First-principles data

At the DFT-PBEsol level, Sn substituting for In (site 1 of 3) in In3AlS6 (R3) (1 in 9) (remark: doubtful) shows a net spin moment of the cell of 0.249 μB and a largest spin moment on one atom of 0.058 μB.
At the r2SCAN+D3(BJ)-ATM level, Zr substituting for Ti in TiTaSi4 (F222) (1 in 6) shows a density of states within about 0.4 eV of the Fermi level of 0.254 states/eV per atom.
According to DFT-r2SCAN, a neutral Sc_Ga center in ScAl₂GaO₆ (R3) (40-atom cell, from the pure elements) has a defect formation energy of -4.09 eV.
At the DFT (LDA) level, a 2D sheet of PdTaNbS₆ shows a density of states within about 0.4 eV of the Fermi level of 0.155 states/eV per atom.
According to DFT-PBE, a Bi_Ti center in cubic strontium titanate (Pm-3m) (12.5% Bi) has a calculated widest gap near the Fermi level of 0.457 eV and a calculated gap between filled and empty levels of 0.000 eV. In the lab, undoped SrTiO3 (perovskite, Pm-3m) shows a band gap of 3.25 eV (ellipsometry).
According to DFT-PBE, a (11-20)-oriented ordered Ga₀.₆Al₀.₄Sb surface (R3m) (8.8 Å film) has an ionization energy of 4.66 eV.
At the MACE-MPA-0 (machine-learned potential) level, a neutral V_Te center (site 3 of 3) in ordered HfS₀.₅Se₀.₇₅Te₀.₇₅ (P3m1) (36-atom cell, from the pure elements) (remark: doubtful: it includes the strain energy of another functional's geometry) shows a defect formation energy of 2.03 eV.
According to MACE-MPA-0 (machine-learned potential), a (001)-oriented titanium dioxide surface (Pnma) (9.0 Å film) (remark: doubtful) has a surface energy of 0.84 J/m2. When TiO2 (rutile, P42/mnm) is measured, the mean surface energy is 2.2 J/m² (surface enthalpy).